* double perovskite Rb$_2$AgSbCl$_6$: r²SCAN average volume per atom 30 Å³/atom
* HfZrO$_4$ (space group Cmmm): GGA-PBEsol average volume per atom 13 Å³/atom
* SrPbZrTiO$_6$ (space group Pmm2): MACE-MPA-0 (machine-learned potential) average volume per atom 14 Å³/atom
* SnF2 (space group Fm-3m): MS2 average volume per atom 16 Å³/atom; vs observed: SnF2 (P212121): volume = 18.11 Å³/atom (diffraction)
* ScInN2 (space group P4/mmm): GGA-PBE average volume per atom 12 Å³/atom
* BiTeI (space group P3m1): LDA average volume per atom 36 Å³/atom
* Sr2GaSbO6 (space group I4/m): r²SCAN average volume per atom 12 Å³/atom
* Sn$_2$STe$_2$Se (space group P2/m): PBE+D3(BJ) average volume per atom 28 Å³/atom
* Y$_2$ScAlN$_4$ (space group R3m): GGA-PBE average volume per atom 12 Å³/atom
* Mg$_2$CdHg$_3$Te$_6$ (space group C2): GGA-PBEsol average volume per atom 34 Å³/atom
* HfSSe (space group P2/m): PBE+D3(BJ) average volume per atom 23 Å³/atom
* NbNi3 (space group Pmmn): PET-MAD-S 1.6 (machine-learned potential) average volume per atom 12 Å³/atom; vs observed: volume = 12.32 Å³/atom (diffraction)
* TaMo5 (space group P4/mmm): EAM (force field) average volume per atom 16 Å³/atom
* AlWRu (space group P3m1): PET-OMat-S (machine-learned potential) average volume per atom 15 Å³/atom
* TiSnSe4 (space group C2/m): PBE+D3(BJ) average volume per atom 23 Å³/atom
* Ga$_3$Al$_2$AsSb$_4$ (space group Imm2): PET-OMAD-S (machine-learned potential) average volume per atom 28 Å³/atom
* Fe$_2$Co$_3$Ga (space group P4/mmm): GGA-PBE average volume per atom 12 Å³/atom
* Nb$_2$RhGa (space group Pmmm): MACE-MPA-0 (machine-learned potential) average volume per atom 16 Å³/atom
* YInN$_2$ (space group I4$_1$/amd): GGA-PBE average volume per atom 14 Å³/atom
* Sr$_4$ZrTiMn$_2$O$_{12}$ (space group I4/mmm): PET-OMat-S (machine-learned potential) (remark: not the ground state) average volume per atom 13 Å³/atom
* Y$_4$As$_2$S$_3$ (space group P$\bar{6}$m2): optB88-vdW average volume per atom 26 Å³/atom
* IrAl (space group R-3m): GGA-PBE average volume per atom 14 Å³/atom
* SnGeSi$_2$O$_8$ (space group P1): GGA-PBEsol average volume per atom 15 Å³/atom
* Mg2ZnO3 (space group Immm): r2SCAN+rVV10 average volume per atom 9 Å³/atom